Calculated properties

## ZnSrSbF in P4/nmm, No. 129
GW (G₀W₀@HSE06) results
computed minimum direct energy gap: 1.01 eV

## zircon-type VYO<sub>4</sub>, vanadium antisite on the Y site, in the growth that favours it most
r²SCAN with HSE06 band edges results
formation energy with the Fermi level at midgap: 1.49 eV

## Au<sub>2</sub>IrBa<sub>8</sub> in C2/m, No. 12
r²SCAN results
absolute value of the nuclear quadrupole coupling constant of gold: 39.1 MHz
frequency of the uppermost Au NQR line: 19.8 MHz

## Au<sub>2</sub>BaSe<sub>2</sub> in I4<sub>1</sub>/amd, No. 141, 197Au Mössbauer spectrum
r²SCAN+rVV10 results
quadrupole splitting (QS) at the Au site: -4.78 mm/s
V<sub>zz</sub> at the Au nucleus: -44.6 ×10²¹ V/m²
asymmetry parameter of the electric field gradient at Au: 0.26

## GaAu<sub>6</sub>Ba in R-3m, No. 166
r²SCAN results
V<sub>zz</sub> at the Au nucleus: -15.6 ×10²¹ V/m²
asymmetry parameter of the electric field gradient at Au: 0.25
absolute value of the nuclear quadrupole coupling constant of gold: 206 MHz
frequency of the uppermost Au NQR line: 104 MHz

## PtAl(100)/Sc<sub>4</sub>C<sub>3</sub>(100) interface
r²SCAN+rVV10 results
dipole potential step across the interface: 1.89 eV

## Sr2Ir3Ge in R-3m
r²SCAN results
V<sub>zz</sub> at the Ir nucleus: -18.8 ×10²¹ V/m²
asymmetry parameter of the electric field gradient at Ir: 0.20

## wurtzite-stannite Cu2CdGeS4 in Pmn21, on the r2SCAN structure
G₀W₀@r²SCAN results
computed minimum direct energy gap: 1.63 eV
measured: band gap = 2.05 eV (orthorhombic wurtzite-like, quoted from earlier experiment)